Calculated properties

Crystal; Space group; Functional; Predicted energy of the 5d–4f luminescence of Ce³⁺ [eV]
orthorhombic CsCaI3; Pnma; an estimate of Ce³⁺'s light (PBEsol ΔSCF and a learned potential's force constants, scaled to measurement); 3.23